DFT results

* Bi7O5F11 (space group C2): revTPSS calculated smallest direct gap 4.08 eV [measured: band gap = 4.05 eV (UV-vis diffuse reflectance)]
* KSi2P3 (space group C2/c): PBE0 calculated smallest direct gap 2.47 eV
* La3CuGeSe7 (space group P63), on the r2SCAN+rVV10 structure: an optimally tuned hybrid with spin-orbit coupling calculated smallest direct gap 2.42 eV [measured: band gap = 2.0 eV (hexagonal, approximate value)]
* SnF4 (space group I4/mmm): LAK calculated smallest direct gap 4.25 eV
* chalcopyrite silver thiogallate: rVV10 calculated smallest direct gap 0.72 eV [measured: band gap = 2.75 eV (chalcopyrite)]
* Rb2CuVS4 (space group Fddd), on the r2SCAN+rVV10 structure: B3LYP calculated smallest direct gap 2.96 eV
* EuCdGeS4 (space group Ama2): r2SCAN0 calculated smallest direct gap 3.32 eV [measured: band gap = 2.5 eV]
* CaZnOS (calcium zinc oxysulfide) (space group P63mc), on the r2SCAN structure: HSE06 with spin-orbit coupling calculated smallest direct gap 4.02 eV [measured: optical gap = 4.5 eV (the peak of the host exciton's band, not its onset, at 10 K, by luminescence excitation spectroscopy, on a powder)]
* cerussite (lead carbonate): DFT (PBEsol) calculated smallest direct gap 3.36 eV [measured: band gap = 4.4 eV]
* marcasite-type ruthenium diantimonide (space group Pnnm), on the r2SCAN structure: r2SCAN0 calculated smallest direct gap 1.66 eV [measured: smallest direct gap = 0.79 eV (orthorhombic marcasite-type, single crystal, along c, infrared reflectivity)]
* tetragonal sodium tetrahydroborate (space group P42/nmc): r2SCANh calculated smallest direct gap 7.62 eV
* BiO(IO3) (bismuth oxide iodate) (space group Pca21), on the r2SCAN+rVV10 structure: CAM-B3LYP calculated smallest direct gap 6.71 eV
* corundum (aluminum oxide), on the r2SCAN structure: r2SCAN0 calculated smallest direct gap 9.45 eV [measured: band gap = 9.0 eV (sapphire)]
* Li(H2SeO3)(HSeO3) (lithium trihydrogen selenite) (space group Pc), on the r2SCAN structure: G0W0@PBE calculated smallest direct gap 7.06 eV [measured: optical gap = 4.9 eV (single crystal, 298 K, approximate value, optical absorption edge)]
* TlBiS2 (thallium bismuth sulfide) (space group R-3m), on the r2SCAN+rVV10 structure: HSE06 hybrid DFT calculated smallest direct gap 0.83 eV [measured: band gap = 0.4 eV]
* Zn2GeO4 (space group R-3): HSE06+D3 calculated smallest direct gap 4.13 eV [measured: band gap = 4.9 eV (300 K)]